Simulation summary

We ran DFT (r2SCAN) on Sn2GeRuS4 in P1 and found that its volume is 22.2 Å³/atom. We ran DFT (r2SCAN) on TiMoRuTe in P4/nmm and found that its volume is 15.9 Å³/atom. When orthorhombic Ba<sub>4</sub>In<sub>2</sub>O<sub>7</sub> in Cmcm, #63 is calculated with r2SCAN+rVV10, the volume is 18.7 Å³/atom. We ran DFT (r2SCAN) on monoclinic ScHf<sub>2</sub>Ta<sub>3</sub>C<sub>6</sub> in C2/m, #12 and found that its volume is 11.7 Å³/atom. We ran DFT (r2SCAN) on monoclinic Cs<sub>5</sub>SiBiAs<sub>2</sub> in P2<sub>1</sub>/m, #11 and found that its volume is 43.5 Å³/atom. When antiperovskite Sc3AlC in Pm-3m is calculated with DFT (r2SCAN), the volume is 18.2 Å³/atom. When Ga4In2Er in #65 is calculated with DFT (r2SCAN), the volume is 21.3 Å³/atom. When tetragonal K<sub>6</sub>SrBi in P4/nmm, #129 is calculated with DFT (r2SCAN), the volume is 66.7 Å³/atom. We ran hybrid DFT (HSE06) on orthorhombic La<sub>13</sub>Bi<sub>11</sub>O<sub>24</sub>Se<sub>12</sub> in Amm2, #38 and found that its volume is 19.5 Å³/atom. When trigonal Ac<sub>2</sub>O<sub>2</sub>S in P-3m1, #164 is calculated with DFT (r2SCAN), the volume is 22.1 Å³/atom. When rhombohedral PbZnTe<sub>2</sub> in R3m, #160 is calculated with hybrid DFT (HSE06), the volume is 33.3 Å³/atom. When rhombohedral Hf<sub>3</sub>Be<sub>4</sub>C<sub>5</sub> in R-3m, #166 is calculated with DFT (r2SCAN), the volume is 9.7 Å³/atom. When InN is calculated with DFT (r2SCAN), the volume is 15.6 Å³/atom. In the lab, it shows a volume of 15.39 Å³/atom (diffraction). We ran DFT (r2SCAN) on cubic Nb<sub>4</sub>O<sub>3</sub>N in Pm-3m, #221 and found that its volume is 11.1 Å³/atom. When Ti3TaFe2NiIrAs4 in Pmm2 is calculated with DFT (r2SCAN), the volume is 15.3 Å³/atom. When monoclinic ScOI in C2/m, #12 is calculated with r2SCAN+rVV10, the volume is 22.3 Å³/atom. We ran r2SCAN+rVV10 on orthorhombic NdOF in Pnma, #62 and found that its volume is 14.7 Å³/atom. Experimentally, NdOF (R-3m) has a volume of 14.74 Å³/atom (diffraction). We ran r2SCAN+rVV10 on PbHg3Au8O16 in P-4 and found that its volume is 13.2 Å³/atom. When ScAsS in P3m1 is calculated with DFT (r2SCAN), the volume is 21.2 Å³/atom. We ran rev-vdW-DF2 on orthorhombic TiSnS<sub>3</sub> in Pnma, #62 and found that its volume is 21.3 Å³/atom. We ran DFT (r2SCAN) on monoclinic Ca<sub>4</sub>LuO(BO<sub>3</sub>)<sub>3</sub> in Cm, #8 and found that its volume is 12.2 Å³/atom. When tetragonal LuSe<sub>2</sub> in P4/nmm, #129 is calculated with vdW-DF-cx, the volume is 21.4 Å³/atom. When orthorhombic Cu<sub>2</sub>In<sub>6</sub>O<sub>5</sub>Br<sub>5</sub> in Cmcm, #63 is calculated with DFT (r2SCAN), the volume is 22.6 Å³/atom. When BaIn2O4 in P21/c is calculated with r2SCAN+rVV10, the volume is 14.6 Å³/atom. In experiments on it, the volume is 14.68 Å³/atom (diffraction).